## ordered InSe0.5S0.5 in P3m1
PET-OMat-S+D3(BJ) (machine-learned potential) results
volume: 27.7 Å³ per atom

## cadmium sulfide in P63/mmc
PBEsol results
volume: 19.9 Å³ per atom
experiment: CdS (F-43m): volume 24.81 Å³/atom (diffraction)

## Ge2Sb2S5 in P-3m1, sheet, 1 layer
HSE06@PBE results
calculated band gap: 0.97 eV

## tin disulfide in Fd-3m
HSE06@PBE results
calculated smallest direct gap: 2.085 eV
experiment: SnS2 (P-3m1): smallest direct gap 2.88 eV (optical measurement)

## Al4PAs2Sb in P3m1
r2SCAN results
energy of formation: -0.51 eV per atom

## In2GaSb3 in Imm2, (010) surface, 13.5 Å film
LDA results
electron affinity: 4.33 eV

## InGa2Al2P5 in Cm
WC results
hole mass (harmonic mean over directions): 0.257 m_e

## B20 cobalt monosilicide in P213, (001) facet, 8.9 Å thick layer
optB86b-vdW results
remark: doubtful: it includes the strain energy of another functional's geometry
surface energy: 2.27 J/m²

## niobium arsenide in I41md
PBE results
lattice constant a: 3.477 Å
lattice constant c: 11.76 Å
density: 7.843 g/cm³
mean distance to the nearest neighbour: 2.633 Å
shortest distance between two atoms: 2.633 Å
experiment: a = 3.452, c = 11.68 Å (NbAs type), density 7.93 g/cm³ (tetragonal)

## fluorite-type cobalt disilicide in Fm-3m, (110) facet, 3.8 Å thick layer
LDA results
work function: 5.02 eV
experiment: CoSi2 (Fm-3m): work function 4.55 eV (polycrystal)

## TiCo4Al in F-43m, lead substitutional on aluminum (Pb_Al), 1-in-4 replacement
LDA results
density of states within about 0.4 eV of the Fermi level: 1.351 states/eV per atom
largest spin moment on one atom: 0.000 μB

## Sc2AlInN4 in Pmmm
r2SCAN results
remark: doubtful
mean electronic relative permittivity: 8.124
long-wavelength refractive index (mean over directions): 2.850

## gallium antimonide, (10-10) slab, t ≈ 8 Å, outermost Sb atoms replaced with As
PBE results
ionization potential: 5.08 eV

## ZrTiO4 in P2/c
PBEsol results
volume: 12.8 Å³ per atom

## GaInAsBi in P3m1, (11-20) facet, 6.5 Å thick layer
HSE03 results
calculated band gap: 0.80 eV

## TaNbP2 in Pc, (010) surface, 9.4 Å film
PBEsol results
work function: 4.04 eV